Simulation summary

Task: estimate the HISS result for MgHg₂MnTe₄ [P4̄m2, No. 115] (remark: not the ground state).
Answer: calculated band gap 1.4 eV

Task: estimate the HSE06 hybrid DFT result for niobium monophosphide (NbP) [Pnma, No. 62] (lattice fixed to that of WP).
Answer: calculated band gap 0.0 eV
In the lab, unstrained NbP (I41md) shows a band gap of 0 eV (a metal, no gap).

Q: What does DFT (PBEsol) give for SrAl₂Te₄ [I422, No. 97]?
A: The calculated band gap is 1.3 eV.

Q: What does HSE03 give for Y₂AgGe [Amm2, No. 38]?
A: The calculated band gap is 0.0 eV.

Q: What does DD-PBE0 give for BeZnTe₂ [R3m, No. 160] (+4.5% (0001) biaxial strain)?
A: The calculated band gap is 2.2 eV.

Task: estimate the HSE06 hybrid DFT result for Al₃GaSb₂Bi₂ [Fmm2, No. 42].
Answer: calculated band gap 0.8 eV

Q: What does r²SCAN0 give for Zn₃Hg₃Se₅Te [P3m1, No. 156]?
A: The calculated band gap is 0.6 eV.

Task: estimate the SCAN result for Ti2C [Fd-3m].
Answer: calculated band gap 0.0 eV

Q: What does HSE06 hybrid DFT give for defect chalcopyrite CdAl₂Te₄?
A: The calculated band gap is 2.5 eV.

Task: estimate the r2SCAN meta-GGA result for BaTa₂P₂ [I4/mmm, No. 139].
Answer: calculated band gap 0.0 eV

Q: What does SOGGA give for TaNb₂Au₆Pb₃ [Cmmm, No. 65]?
A: The calculated band gap is 0.0 eV.

Q: What does HSE06+D3(BJ) give for GeGaAsSe [P3m1, No. 156] (lattice fixed to that of GeGaAsS)?
A: The calculated band gap is 1.0 eV.

Task: estimate the HSE06 hybrid DFT result for Pd3AgAuSn [Pm].
Answer: calculated band gap 0.0 eV

Q: What does TASK give for GaAl4As5 [Cm]?
A: The calculated band gap is 2.4 eV.

Task: estimate the HSE06 hybrid DFT result for A15 V₃Sn (-1% strain applied along the [110] axis).
Answer: calculated band gap 0.0 eV
In the lab, unstrained V3Sn (A15, Pm-3n) shows a band gap of 0 eV (a metal, no gap).

Task: estimate the HSE06 hybrid DFT result for Ni₂Ga₂Si [P3̄m1, No. 164].
Answer: calculated band gap 0.0 eV

Task: estimate the TASK result for chalcopyrite copper aluminum selenide [I4̄2d, No. 122].
Answer: calculated band gap 2.2 eV
In the lab, CuAlSe2 (I-42d) shows a band gap of 2.6 eV.

Task: estimate the HSE12s result for Cd2SiGePSbAs2 [P1].
Answer: calculated band gap 1.0 eV

Q: What does HSE06 hybrid DFT give for CsLiS [P6̄m2, No. 187] (lattice fixed to that of CsLiSe)?
A: The calculated band gap is 3.2 eV.

Task: estimate the DFT (PBEsol) result for Sc₂PbSnO₆ [R3, No. 146].
Answer: calculated band gap 2.3 eV

Task: estimate the HSE06 hybrid DFT result for InAl₅P₄As₂ [P3m1, No. 156].
Answer: calculated band gap 1.3 eV

Task: estimate the r²SCAN50 result for Li₆AgAuO₂ [P6̄m2, No. 187].
Answer: calculated band gap 1.7 eV

Task: estimate the HSE06 hybrid DFT result for MgZnO₂ [R3m, No. 160] (under 4 GPa).
Answer: calculated band gap 3.5 eV
When Mg0.5Zn0.5O (alloy) is measured, the band gap is 4.5 eV (film).

Q: What does vdW-DF3-opt2 give for AgZn₂InSe₄ [I4̄2m, No. 121]?
A: The calculated band gap is 0.3 eV.